Calculated properties

hybrid DFT (HSE06) run on AlSn5Co6 (Cmmm, orthorhombic) finished: calculated band gap = 0.00 eV
mTASK run on Cs2InH5 (P4/mmm), +2% uniaxial strain along [110] (remark: doubtful: the differences between the cells may be largely numerical noise or rounding) finished: hole mass (harmonic mean over directions) = 1.461 m_e
r2SCAN+D3(BJ) run on SnAg2Cl6 (R-3, rhombohedral), -3% biaxial strain in (0001), no Poisson relaxation (remark: doubtful) finished: hole mass (harmonic mean over directions) = 1.804 m_e
rVV10 run on C9H9ClN2O2 (P-1, triclinic), biaxially strained by +1.6% in the (001) plane finished: hole mass (harmonic mean over directions) = 2.787 m_e, energy relative to the unstrained cell = 0.269 meV/atom, mean in-plane stress, positive in tension = 0.288 GPa
hybrid DFT (HSE06) run on Ga2Co3Ni3 (Pmmm, orthorhombic), biaxially strained by +3.6% in the (001) plane (remark: doubtful: it relaxed to a cell whose proportions differ from the given one's by over 8%) finished: net moment = 0.94 μB/atom
DFT (LDA) run on PbCs3Sb3 (Cm, monoclinic) (remark: doubtful: it includes the strain energy of another functional's geometry) finished: energy of formation = -0.39 eV/atom
vdW-DF run on SnCd2MgSe4 (Imm2, orthorhombic) finished: volume = 32.7 Å³/atom
DFT (LDA) run on AlB2-type NbB2 finished: density of states within about 0.2 eV of the Fermi level = 0.340 states/eV per atom, mean Fermi velocity = 8.231 10⁵ m/s
TM run on Ti3C2O (C2/m) (remark: doubtful: it includes the strain energy of another functional's geometry) finished: energy of formation = -1.61 eV/atom
r2SCAN+D3(BJ)-ATM run on CdRh3La2 (R-3m, rhombohedral) finished: density of states within about 0.2 eV of the Fermi level = 0.546 states/eV per atom
DFT (r2SCAN) run on Sn6AgCu2 (C2/m, monoclinic), same cell size and shape as Au2AgSn6 finished: mean distance to the nearest neighbour = 2.823 Å, mean distance from the Cu site to its 9 nearest neighbours = 2.847 Å
DFT (r2SCAN) run on Ta3NbO10 (Cm), +1.6% biaxial strain in the (001) plane finished: energy relative to the unstrained cell = 10.98 meV/atom, mean in-plane stress, positive in tension = 7.985 GPa
LAK run on RuRbS2 (C2/c, monoclinic), at 1.5 GPa finished: density of states within about 0.2 eV of the Fermi level = 0.793 states/eV per atom
optB86b-vdW run on Fe2Mn (Immm) (remark: not the ground state; doubtful) finished: net moment = 0.58 μB/atom
rigid-ion Morse (force field) run on ZnSnO3 (R32) finished: lowest optical phonon at the zone centre (negative if imaginary) = 114.0 cm⁻¹
DFT (r2SCAN) run on Heusler InAg2Ce finished: calculated band gap = 0.00 eV
MS-PBEl run on SnMoSSe3 (Pm) (remark: doubtful: the average over energy may be far from the value at the Fermi level itself, and can even change the other way) finished: density of states within about 0.2 eV of the Fermi level = 0.320 states/eV per atom
DFT (r2SCAN) run on Hf2NaCl6 (P-31m, trigonal) finished: volume = 24.2 Å³/atom
DFT (PBEsol) run on Al7Ni2Nb2Ta (Cm, monoclinic) finished: volume = 14.9 Å³/atom
PBEsol+DMFT run on CrMo2W2N5 (P-6m2, hexagonal), P3m1 ordering, 18% unlike pairs finished: largest lasting moment of a d shell in the paramagnet = 1.360 μB, largest instantaneous moment of a d shell = 2.370 μB, mass enhancement of the quasiparticles = 1.649
hybrid DFT (HSE06) run on PbSnLi8O8 (Amm2, orthorhombic), same cell size and shape as Li8SnGeO8 finished: mean distance to the nearest neighbour = 1.893 Å, mean distance from the Pb site to its 4 nearest neighbours = 2.036 Å
DFT (r2SCAN) run on ordered V3Al0.5Ga0.5 (Amm2, orthorhombic), same cell size and shape as Ta6AlGa finished: density of states within about 0.2 eV of the Fermi level = 1.067 states/eV per atom
PET-OMat-S (machine-learned potential) run on CdZnS2 (P-4m2), +1.6% biaxial strain in the (110) plane finished: volume = 23.3 Å³/atom
HSE06+D3 run on GeI3 (R-3), at 8 GPa finished: change in volume = -34.94 %
LDA+U run on Ba2PbMnO6 (P-3m1), spins up-up-down finished: net moment = 0.10 μB/atom
TM run on LuSiNO2 (Imma, orthorhombic) finished: calculated smallest direct gap = 2.202 eV
DFT (LDA) run on ordered Hg0.75Zn0.25S0.5Te0.5 (P3m1, trigonal), biaxially strained by +2.4% in the (0001) plane finished: energy relative to the unstrained cell = 8.159 meV/atom, mean in-plane stress, positive in tension = 2.109 GPa
DFT (PBEsol) run on Ag2Mn2AsS6 (C2/m, monoclinic), C2/m ordering, 56% unlike pairs finished: density = 4.788 g/cm³, mean distance to the nearest neighbour = 2.326 Å, lattice constant a = 13.82 Å, lattice constant b = 10.24 Å, lattice constant c = 5.851 Å, β of the conventional cell = 96.25 °
SevenNet-l3i5 (machine-learned potential) run on HfTiZr2Pt2Si6 (Cm) finished: volume = 16.8 Å³/atom
optB86b-vdW run on B-Ta2O5 (C2/c, monoclinic) finished: calculated smallest direct gap = 3.353 eV; vs measured: Ta2O5 (Amm2): band gap = 4.0 eV (powder, diffuse reflectance)
PET-OMat-S (machine-learned potential) run on Mo4SnSTe9 (Cm) (remark: doubtful: it includes the strain energy of another functional's geometry) finished: energy of formation = -0.22 eV/atom
DFT (PBEsol) run on In2Ge2O7 (C2/m), at 9 GPa finished: transverse speed of sound in a polycrystal = 2.852 km/s, elastic Debye temperature = 414.9 K